First-principles data

Zn2AlNSe2 [Cmc21, orthorhombic] by PBEsol+D3(BJ) => formation energy per atom -0.73 eV per atom
AgBC4N4 (silver tetracyanoborate) [P-43m, cubic] by PBEsol+D3(BJ) => formation energy per atom 0.40 eV per atom
Pt5ZnAl2 [Cmmm, orthorhombic] by HSE06 hybrid DFT (remark: doubtful: it includes the strain energy of another functional's geometry) => formation energy per atom -0.96 eV per atom
ordered SnSe0.5Te0.5 [Pmn21, orthorhombic] by MACE-MPA-0 (machine-learned potential) (remark: doubtful: it includes the strain energy of another functional's geometry) => formation energy per atom -0.34 eV per atom
Cd5ZnSe4Te2 [P3m1, trigonal] by SOGGA => formation energy per atom -0.43 eV per atom
VTe2 (vanadium ditelluride) [P63mc, hexagonal] by r²SCAN+rVV10 => formation energy per atom -0.43 eV per atom
Cu3AsS4 [P-43m, cubic] by DFT (PBEsol) => formation energy per atom -0.23 eV per atom; vs lab value: Cu3AsS4 (Pmn21): formation enthalpy -172.2 kJ/mol (powder, 298 K, EMF)
VCrB4 [Pmma, orthorhombic] by AM05 (remark: doubtful: it includes the strain energy of another functional's geometry) => formation energy per atom -0.58 eV per atom
Al2GaS3 [C2/m, monoclinic] by r²SCAN+D3(BJ) => formation energy per atom -0.95 eV per atom
AlNb2Mo [Fm-3m] by HSE06 hybrid DFT (remark: doubtful: it includes the strain energy of another functional's geometry) => formation energy per atom -0.16 eV per atom
Cu4Ga4SeSTe6 [Pm] by BEEF-vdW (remark: doubtful: it includes the strain energy of another functional's geometry) => formation energy per atom -0.08 eV per atom
LuZrFeGe2 [C2/m] by MACE-MPA-0 (machine-learned potential) => formation energy per atom -0.66 eV per atom